Computed values

WC gives cubic Rb2MgCdF6 (space group Fm-3m, No. 225) a lowest optical phonon frequency at Γ (imaginary shown as negative) of 53.98 cm-1.
r2SCAN meta-GGA predicts that monoclinic CaIn2O4 (calcium indate) (space group P21/m, No. 11) has a lowest optical phonon frequency at Γ (imaginary shown as negative) of 87.35 cm-1, an orientationally averaged electronic relative permittivity ε_r,∞ of 3.795 and an orientationally averaged refractive index in the long-wavelength limit of 1.948.
HSE06 hybrid DFT predicts that hexagonal LiCuGa2O4 (space group P-6m2, No. 187) has a lowest optical phonon frequency at Γ (imaginary shown as negative) of -198.5 cm-1.
PET-OMAD-S (machine-learned potential) predicts that trigonal Nb3AlCN (space group P-3m1, No. 164) has a lowest optical phonon frequency at Γ (imaginary shown as negative) of 61.91 cm-1.
GGA-PBEsol gives tetragonal AgGa2Ge (space group P4/mmm, No. 123) a lowest optical phonon frequency at Γ (imaginary shown as negative) of 27.06 cm-1.
GGA-PBEsol predicts that cubic SrAg5 (space group F-43m, No. 216) (using the CaAg5 cell parameters) has a lowest optical phonon frequency at Γ (imaginary shown as negative) of 59.60 cm-1.
GGA-PBEsol predicts that rhombohedral Hf3Si4C7 (space group R3m, No. 160) (using the Ti3Si4C7 cell parameters) has a lowest optical phonon frequency at Γ (imaginary shown as negative) of -57.41 cm-1.
GGA-PBEsol predicts that β-silver aluminate (uniaxial [001] strain of +4.5%) has a lowest optical phonon frequency at Γ (imaginary shown as negative) of 48.36 cm-1.
PET-MAD-S 1.6 (machine-learned potential) predicts that rhombohedral Pb4MgS5 (space group R-3m, No. 166) has a lowest optical phonon frequency at Γ (imaginary shown as negative) of 32.16 cm-1.
r2SCAN+D3(BJ)-ATM predicts that orthorhombic YAgSSe (space group Cmm2, No. 35) has a lowest optical phonon frequency at Γ (imaginary shown as negative) of 34.60 cm-1, an orientationally averaged electronic relative permittivity ε_r,∞ of 7.528 and an orientationally averaged refractive index in the long-wavelength limit of 2.744.
GGA-PBEsol gives V5Pd (space group Cmmm) (-2.25% uniaxial strain along [001], other dimensions held) a lowest optical phonon frequency at Γ (imaginary shown as negative) of 140.5 cm-1.
GGA-PBEsol predicts that cubic La2AuGe (space group Fm-3m, No. 225) has a lowest optical phonon frequency at Γ (imaginary shown as negative) of 44.42 cm-1.
GGA-PBEsol gives orthorhombic Al4NP3 (space group Amm2, No. 38) a lowest optical phonon frequency at Γ (imaginary shown as negative) of 91.64 cm-1.
GGA-PBEsol gives tetragonal AgZn2AlSe4 (space group I-42m, No. 121) a lowest optical phonon frequency at Γ (imaginary shown as negative) of 44.41 cm-1.
r2SCAN meta-GGA gives tetragonal Pb5C4Ge (space group I-4m2, No. 119) (-0.5% biaxial strain parallel to (001)) a lowest optical phonon frequency at Γ (imaginary shown as negative) of 29.66 cm-1.
HSE06 hybrid DFT predicts that monoclinic NbPtGe (space group P21/m, No. 11) has a lowest optical phonon frequency at Γ (imaginary shown as negative) of 88.36 cm-1.
r2SCAN meta-GGA predicts that orthorhombic MgGeAs2 (magnesium germanium arsenide) (space group Pna21, No. 33) has a lowest optical phonon frequency at Γ (imaginary shown as negative) of 57.70 cm-1.
r2SCAN meta-GGA gives rhombohedral MgHg4SSe4 (space group R3m, No. 160) a lowest optical phonon frequency at Γ (imaginary shown as negative) of 16.33 cm-1.
r2SCAN meta-GGA gives cubic SrY2O4 (strontium yttrium oxide) (space group Fd-3m, No. 227) a lowest optical phonon frequency at Γ (imaginary shown as negative) of 104.8 cm-1, a mean phonon thermal conductivity κ_ph at a temperature of 300 K of 12.90 W/m·K and an average κ_L at 300 K (isotopically pure) of 12.92 W/m·K. Experiment gives SrY2O4 (Pnma) a thermal conductivity of 7.6 W/(m K) (polycrystal, 99% dense, 300 K, laser flash with DSC heat capacity).
r2SCAN meta-GGA gives tetragonal ZrAgAu (space group I4mm, No. 107) a lowest optical phonon frequency at Γ (imaginary shown as negative) of 108.5 cm-1.
MACE-MPA-0 (machine-learned potential) predicts that rhombohedral YScIn2N4 (space group R-3m, No. 166) has a lowest optical phonon frequency at Γ (imaginary shown as negative) of 67.40 cm-1.
MACE-MPA-0 (machine-learned potential) predicts that HfVW (space group P4/nmm) has a lowest optical phonon frequency at Γ (imaginary shown as negative) of 54.10 cm-1.
GGA-PBEsol gives NbV2Zn3 (space group C2/m) (on the lattice of NbV2Al3) a lowest optical phonon frequency at Γ (imaginary shown as negative) of 130.1 cm-1.
DFT-LDA gives tetragonal K3AuI2 (space group I4/mmm, No. 139) a lowest optical phonon frequency at Γ (imaginary shown as negative) of 17.24 cm-1, an orientationally averaged electronic relative permittivity ε_r,∞ of 3.482, an orientationally averaged refractive index in the long-wavelength limit of 1.866 and a birefringence Δn (n_e − n_o) of -0.008.